Computed values

compound; space group; case; method; remark; result; experimental value
W2TiMoSe8; Pmm2; -; DFT (PBE); -; DOS within ~0.4 eV of EF 0.294 states/eV per atom; -
Ni2CuSn; Ama2; -; DFT (PBEsol); -; "length of lattice vector a 4.240 Å; b 9.216 Å; lattice constant c 5.253 Å; mass density 9.698 g cm⁻³; average distance from each atom to its closest neighbor 2.531 Å; minimum first-shell distance around Cu 2.504 Å"; -
FePtSb; P-62m; pressurized to 4 GPa; MACE-MPA-0 (machine-learned potential); -; cell volume per atom 16.6 Å³ per atom; -
Ca2Cu; Pnma; uniaxial strain ∥ [100]: +1.2%; DFT (PBEsol); -; computed E_gap 0.00 eV; -
Fe2RuNi; P2/m; -; SevenNet-l3i5 (machine-learned potential); -; cell volume per atom 12.0 Å³ per atom; -
HfTiSi2; P21/m; -; DFT (PBE); -; "minimum first-shell distance around Si 2.428 Å; longest Si–neighbour distance in the first coordination sphere 2.848 Å"; -
NaBiS2; Cccm; -; PBEsol+D3; doubtful; average electron effective mass 0.19 mₑ; -
B4 MgO; -; pressurized to 3 GPa; GW (G0W0 from PBE); -; computed E_gap 5.81 eV; MgO (Fm-3m) at ambient pressure: band gap = 7.7 eV (approximate)
MnVOF5; P31; -; DFT (r2SCAN); -; magnetization M 0.62 μB/atom; -
CoNiSi4; R-3m; uniaxial strain ∥ [0001]: -0.8%; DFT (PBE); -; computed E_gap 0.00 eV; -
MnFe3; P4/mmm; -; MEAM (force field); -; relative energy vs. the C2/m polymorph -26.58 meV/atom; -
BiGaO3; P63/mmc; -; SevenNet-0 (machine-learned potential); -; "elastic stiffness constant C44 80.71 GPa; Hill-averaged Poisson ratio 0.366; aggregate compressional wave velocity VP 5.043 km/s; polycrystalline shear wave velocity 2.321 km/s; Debye temperature from elastic wave velocities 324.2 K"; -
Cu4O3; I41/amd; -1.5% biaxial strain in the (001) plane; DFT (PBE); -; "DOS within ~0.4 eV of EF 0.443 states/eV per atom; degree of spin polarisation around EF 4.47 %; highest spin magnetic moment among all atomic sites 0.290 μB; E(ε) − E(0) 2.217 meV/atom; mean in-plane normal stress in the tension-positive convention -1.735 GPa"; Cu4O3 (I41/amd): ordered moment = 0.46 μB (for Cu, on Cu²⁺, the only magnetic site, by neutron diffraction, on a natural single crystal)
Ag2As2S3TeSe2; Cm; -; DFT (PBE); -; cell volume per atom 28.5 Å³ per atom; -
hexagonal HgO; -; -; PBE+D3(BJ); doubtful; "average distance from each atom to its closest neighbor 2.071 Å; minimum first-shell distance around O 2.071 Å; longest O–neighbour distance in the first coordination sphere 2.071 Å"; -
CoPt2RuSi4; Pm; at 3 GPa; DFT (PBEsol); -; magnetization M 0.01 μB/atom; -
half-Heusler NiMnSb; F-43m; uniaxial strain ∥ [001]: -1.2%; TPSS; -; computed E_gap 0.00 eV; unstrained NiMnSb (C1_b half-Heusler, F-43m): band gap = 0 eV (metallic, no gap)
BaBrI; F-43m; in the BaClI lattice; HSE06@PBE; -; computed E_gap 5.06 eV; unstrained BaBrI (Pnma): band gap = 5.58 eV (measured exciton peak)
CdBeSeTe; P3m1; -; PET-OMat-S (machine-learned potential); -; ΔHf -0.36 eV/atom; -
La2Au4AgSn; R-3m; -; DFT (PBE); -; minimum optical phonon frequency ω_min at the Γ point (imaginary modes negative) 40.27 cm^-1; -
AuCu3-type YSn3; -; -; PET-OMat-S (machine-learned potential); -; cell volume per atom 26.4 Å³ per atom; -
Hg3STe2; I-4m2; -; Stillinger-Weber (force field); without LO-TO splitting; ω_max(Γ) 327 cm^-1; -
ScGa2AlO6; R3; +1.5% shear deformation between [0001] and [11-20]; DFT (PBE); -; "E(ε) − E(0) 0.622 meV/atom; shear component of the stress tensor 1.215 GPa"; -
ZrPCl; P3m1; -; PET-OMAD-S+D3(BJ) (machine-learned potential); -; ΔHf -1.15 eV/atom; -